Calculated properties

PBEsol run on ordered Ta0.5Nb0.5C (P-3m1, No. 164) finished: formation enthalpy = -0.6 eV/atom
PBEsol run on Al3P2As (P3m1), +1% uniaxial strain along [0001], other dimensions held finished: strain energy per atom = 1.028 meV atom⁻¹, uniaxial normal stress (compression negative) = 1.613 GPa
r²SCAN+D3(BJ) run on CdAlS2Cl (P2/m, No. 10), at 4.5 GPa finished: harmonic average of the effective mass of holes over crystal directions = 0.910 m_e
PBEsol run on rocksalt ZnTe (Fm-3m, No. 225) finished: calculated density = 7.080 g cm⁻³, average nearest-neighbor distance = 2.829 Å, lattice constant a = 5.657 Å, Zn-site bond length averaged over the 6 nearest neighbours = 2.829 Å; vs measured: ZnTe (cubic, F-43m): density 5.636 g/cm³ (single crystal, 298 K)
PBEsol run on V3Ge (Pm-3m, No. 221) finished: electronic DOS in a window of about ±0.2 eV centered on the Fermi energy = 1.193 states/eV per atom
r2SCAN run on Ba3SrTa2O9 (P63/mmc, No. 194) finished: lattice constant a = 6.030 Å, lattice constant c = 15.90 Å, calculated density = 6.670 g cm⁻³, average nearest-neighbor distance = 2.166 Å; vs measured: a = 6.079, c = 15.32 Å (diffraction)
PBE run on YGaN2 (P-4m2), +0.75% uniaxial strain along [001] finished: average volume per atom = 15 Å³ per atom
r2SCAN run on Ga5ScN6 (P3m1) (remark: doubtful: it includes the strain energy of another functional's geometry) finished: formation enthalpy = -0.8 eV/atom
PET-OMat-S (machine-learned potential) run on Ru7Rh3 (P3m1, No. 156) finished: average volume per atom = 14 Å³ per atom
PBEsol run on ordered Mo0.25W0.75 (P2/m, No. 10), at the lattice parameters of TaW3 finished: theoretical band gap = 0.0 eV
SevenNet-0 (machine-learned potential) run on ZrSSe, nanosheet, +1% equibiaxial in-plane strain finished: strain energy per atom = 1.738 meV atom⁻¹, avg. in-plane σ2D (tension > 0) = 0.678 N/m
PBE run on VNb5N6 (P-6m2, No. 187), biaxially strained by -2% in the (11-20) plane finished: electronic DOS in a window of about ±0.4 eV centered on the Fermi energy = 0.278 states/eV per atom, strain energy per atom = 17.86 meV atom⁻¹, average in-plane stress (σxx + σyy)/2 (tensile > 0) = -13.89 GPa
LDA run on La4Y2O9 (C2/m, No. 12), ε_biax = +1.6% in the (001) plane, all other strains zero finished: strain energy per atom = 6.703 meV atom⁻¹, average in-plane stress (σxx + σyy)/2 (tensile > 0) = 4.329 GPa
AM05 run on HgV2P4O14 (P-1, No. 2), biaxially strained by -3% in the (010) plane (remark: doubtful) finished: strain energy per atom = 8.265 meV atom⁻¹, average in-plane stress (σxx + σyy)/2 (tensile > 0) = -3.883 GPa
r2SCAN run on Cs2AuSbI6 (P4/mmm, No. 123) finished: formation enthalpy = -1.0 eV/atom
PBEsol run on ordered Sn0.5Ge0.5Bi2Te4, nanosheet, uniaxial strain εxx = +2%, x ∥ shortest lattice vector finished: strain energy per atom = 2.053 meV atom⁻¹, uniaxial membrane stress (negative in compression) = 1.472 N/m